Simulation summary

Formula	Space group	System	experiment	Method	Calculated band gap [eV]
CsNa2SbSe4	I-42m, #121	uniaxial [100] strain of +0.8%	-	DD-r2SCANH	3.44
Nb4VRh5	P4/mmm, #123	-0.75% (001) biaxial strain	-	DFT (r2SCAN)	0.00
Ti5VAlC3	R3m	-0.5% uniaxial strain along [0001]	-	DFT (r2SCAN)	0.00
Zn2Ge2PAs3	P1	-	-	DFT (r2SCAN)	0.00
Ni3Pd2CuSn2	Pm, #6	-	-	HSEsol	0.00
CsGaSe3	Cc, #9	under +3% shear between [100] and [010]	CsGaSe3 (P21/c): optical gap 2.17 eV (at an unstated temperature, by diffuse reflectance, on a powder)	hybrid DFT (HSE06)	2.84
Sr3Al2Cd4	C2/m	-	-	hybrid DFT (HSE06)	0.00
W2Ni	I4/mcm, #140	-	-	mBEEF	0.00